We ran r2SCAN meta-GGA on Na4ThNp3S8 (space group R-3m) and found that its electron occupation of the 3p subshell per sulfur atom is 4.7 and its barycentre of the filled part of the S 3p band referenced to the Fermi energy is -4.31 eV.

We ran r²SCAN+U on La2Cu2O5 (space group P42/m) and found that its average spin moment ms per Cu site including the moments it induces is 1 μB.

We ran r2SCAN meta-GGA on Ba7Ta2Nb4O21 (space group R-3m) and found that its average Ba Bader charge is 1.59 e, its average Ta Bader charge is 2.92 e, its average Nb Bader charge is 2.64 e and its average O Bader charge is -1.31 e.

We ran r2SCAN meta-GGA on CsAcPdO3 (space group C2/m) and found that its average Cs Bader charge is 0.81 e, its average Pd Bader charge is 0.73 e, its average Ac Bader charge is 2.22 e and its average O Bader charge is -1.25 e.

We ran r²SCAN+rVV10 on BaPtBr5 (space group C2/c) and found that its 5d-projected local density of states at the Fermi level per eV per barium atom is 0.001, its 5d-projected local density of states at the Fermi level per eV per platinum atom is 0.085 and its 4p-projected local density of states at the Fermi level per eV per bromine atom is 0.021.

When MnCrS4 (space group P2/m) is calculated with r²SCAN+rVV10, the unsigned quadrupole coupling constant (QCC) of Cr is 2.54 MHz and the highest NQR transition frequency for Cr is 1.36 MHz.

We ran r2SCAN meta-GGA on SnOF2 (space group P21) and found that its distance between the nearest tin and fluorine atoms is 1.92 Å and its distance between the nearest tin and oxygen atoms is 1.94 Å.

When Na3Sc3ZrS8 (space group R-3m) is calculated with r²SCAN shifted to the HSE06 gap, the calculated energy difference ΔE (absorption onset minus band gap) is 0.24 eV, the threshold energy for direct absorption of 10 per micrometer is 3.30 eV, the α_direct at λ = 589 nm is 0.00 per μm and the ideal solar conversion efficiency of a 0.5 micron thick PV cell without phonon-assisted absorption is 9.5 %.

We ran r2SCAN meta-GGA on bixbyite Gd2O3 and found that its K/μ is 2.41, its longitudinal wave speed cL is 5.36 km s⁻¹, its vt is 2.77 km s⁻¹, its mean sound velocity vm is 3.10 km s⁻¹, its ΘD is 369 K and its minimal lattice thermal conductivity (k_min) is 0.97 W/mK. When Gd2O3 (C2/m) is measured, the Debye temperature is 362 K (polycrystal, from elastic constants, sonic resonance).

We ran r2SCAN meta-GGA on Zr3GeN (space group Cmcm) and found that its Vzz(Ge) is -2.04 ×10²¹ V/m², its EFG asymmetry (Ge) is 0.68, its unsigned quadrupole coupling constant (QCC) of Ge is 9.65 MHz, its highest NQR transition frequency for Ge is 1.55 MHz, its Vzz(N) is -1.19 ×10²¹ V/m² and its EFG asymmetry (N) is 0.97.

When HfPd2Bi (space group P4/mmm) is calculated with r2SCAN meta-GGA, the DOS at the Fermi level (SOC included) is 0.34 per eV per atom.

We ran r²SCAN+rVV10 on C6H18CoHgN4Sb2Se5 (space group P-1) and found that its calculated bandgap is 1.7 eV.

When SrIr2Ga5 (space group Immm) is calculated with r2SCAN meta-GGA, the unscreened Drude plasma frequency ħω_p is 4.66 eV, the smallest eigenvalue of the unscreened plasma frequency tensor is 4.26 eV, the energy of the lowest-lying plasmon is 14.17 eV, the plasmonic FOM (−Re ε/Im ε) at 633 nm is 0.09, the solar-weighted absorptance of an optically thick sample is 40 % and the visible light transmission (VLT) through a 10 nm film is 26 %.

We ran r²SCAN+rVV10 on Tl2ZnSnTe4 (space group I-42m) and found that its bulk elastic modulus is 28 GPa.

We ran r²SCAN + SOC on ZnSbO2Cl (space group P21/m) and found that its spin splitting of the valence band is 0.00 meV, its valence-band spin-splitting constant is 0.00 eV Å, its conduction band spin-splitting energy is 0.00 meV and its conduction-band spin-splitting constant α is 0.00 eV Å.

When K3Dy3PaS8 (space group R-3m) is calculated with HSE06 hybrid DFT (remark: 4f levels left out), the calculated smallest direct gap is 1.84 eV.